How well do first-principles methods describe Pb2VO(PO4)2 (P21/c)?

Volume: calculated: r²SCAN+U 13.78 Å³/atom | experiment: 13.64 Å³/atom (293 K, diffraction)
Néel temperature: calculated: r²SCAN+U 2.2 K | experiment: 3.5 K (by neutron diffraction, on a single crystal)